- hexagonal PdAu3Cu2In3 (space group P-62m, #189): PET-MAD-S 1.6 (machine-learned potential) (remark: without LO-TO splitting) highest optical phonon frequency at Γ 194 cm⁻¹
- In4GaAs5 (space group I-4m2): MACE-MPA-0 (machine-learned potential) (remark: without LO-TO splitting) highest optical phonon frequency at Γ 227 cm⁻¹; vs experimental value: In0.8Ga0.2As (alloy, F-43m): highest zone-centre phonon = 250 cm⁻¹ (far-infrared reflectivity)